| crystal | symmetry | functional | site-resolved spin magnetic moment of Os [Bohr magnetons] | measured |
|---|---|---|---|---|
| NaOsO<sub>3</sub> | Pnma | BEEF-vdW | 0.96 | ordered moment 1 μB (perovskite, for Os) |